La3SbO3 (C2/m): calculated and measured properties

Volume
- lab: 22.02 Å³/atom (293 K, diffraction)
- calculated, MACE-MPA-0+D3(BJ) (machine-learned potential): 21.48 Å³/atom
- calculated, r²SCAN+rVV10: 21.95 Å³/atom
- calculated, HSE06: 22.06 Å³/atom
- calculated, r2SCAN: 22.22 Å³/atom
- calculated, PBEsol: 21.5 Å³/atom
- calculated, r²SCANh: 22.15 Å³/atom